Calculated properties

Crystal  Symmetry  Case  Theory  Remark  Result  expt.
BiSb3SSe5  Cm  -  MACE-MPA-0 (machine-learned potential)  doubtful: it includes the strain energy of another functional's geometry  formation energy -0.23 eV/atom  -
MgTe  -  thin (10-10)-oriented layer, about 7 Å thick, with sulfur in place of the outermost tellurium  GGA-PBE  -  ionization energy 5.42 eV  -
(11-20) PbSnSTe surface  R3m  6.5-Å-thick slab  HSE  -  calculated band gap 0.69 eV  -
AlInB6N8  Cm  -  r²SCAN  -  calculated band gap 2.42 eV  -
ZrGeTe  P4/nmm  substitutional Se on the Te site, 1 in every 8 substituted  GGA-PBE  -  lattice constant a 3.855 Å; mean distance from the doped site to its 9 nearest neighbours 3.232 Å; change in volume per atom -0.946 %  -
Ti7CrCN3  C2  -  GFN1-xTB (tight binding)  -  volume 11.2 Å³/atom  -
NbSn2  Fddd  -  GGA-PBEsol  -  lattice constant a 5.626 Å; lattice constant b 9.812 Å; lattice constant c 19.06 Å; density 8.342 g/cm³; mean distance to the nearest neighbour 2.870 Å; shortest distance between two atoms 2.828 Å  a = 5.626, b = 9.874, c = 19.116 Å (diffraction, on the paper's own axes), density 8.08 g/cm³
(0 1 0) MgCdZnO3 surface  Cm  6.6-Å-thick slab  r2SCAN+D3(BJ)  -  electron affinity 4.02 eV  -
SnGeSi2O8  C2/m  neutral vacancy on the Si sublattice, 36-atom supercell  r²SCAN  -  net spin moment of the cell 3.927 μB; largest spin moment on one atom 0.585 μB  -
SnNbVS6  Cm  2D sheet, 1L  GGA-PBE  -  net magnetic moment 0.14 μB/atom  -
VNiP  F-43m  (110) surface, 9.5 Å film  GGA-PBEsol  -  net magnetic moment 0.47 μB/atom  -
HfSSe  Cm  -  LDA  doubtful: it includes the strain energy of another functional's geometry  formation energy -1.51 eV/atom  -
Cd4ZnHg3Se8  Cm  -  GGA-PBE  -  density 6.205 g/cm³; mean distance to the nearest neighbour 2.625 Å; lattice constant a 12.32 Å; lattice constant b 8.719 Å; lattice constant c 8.709 Å; β of the conventional cell 90.01 °  -
(0 1 0) ordered Hf0.5Zr0.5O2 surface  P21/m  3.6-Å-thick slab  GGA-PBEsol  -  surface energy 0.99 J/m2  -
ordered In0.5Ga0.5As  P3m1  substitutional Ge on the As site (next to 1 Ga and 3 In), 1 in every 18 substituted  WC  doubtful  net spin moment of the cell 0.478 μB; largest spin moment on one atom 0.036 μB  -
Nb2CN  Imm2  S substituting for N, 25% S  GGA-PBE  -  lattice constant a 3.060 Å; lattice constant b 5.861 Å; lattice constant c 5.278 Å; mean distance from the doped site to its 6 nearest neighbours 2.393 Å; change in volume per atom 5.371 %  -
wurtzite InAs  P63mc  neutral As antisite on the In site, 36-atom cell, As-rich growth conditions  r²SCAN  -  formation energy 1.22 eV  -
ordered Si2.25Ge0.75N4  P1  substitutional O on the N site (site 3 of 16), 1 in every 16 substituted  LDA  -  substitution energy 0.79 eV  -
(10-10) 2H-SiC surface  -  10.6 Å thick hydrogen-passivated film  GGA-PBEsol  -  ionization energy 4.96 eV  -
(1 1 0) cubic LiI surface  -  8.5-Å-thick slab  HSE06@PBE  -  electron affinity 1.97 eV  LiI (Fm-3m): electron affinity 1.4 eV
B3P2N  Cmc21  -  LDA  -  mean electron effective mass 0.37 m_e  -
InSb3SeS2Te3  -  2D sheet  GLLB-SC  -  calculated band gap 1.07 eV  -
(0 1 0) SrSnS3 surface  Pnma  7.7-Å-thick slab  HSE06@PBE  -  electron affinity 4.16 eV  -
(0001) α-Al2O3 surface  R-3c  6.6-Å-thick slab  GGA-PBEsol  -  ionization energy 7.00 eV  -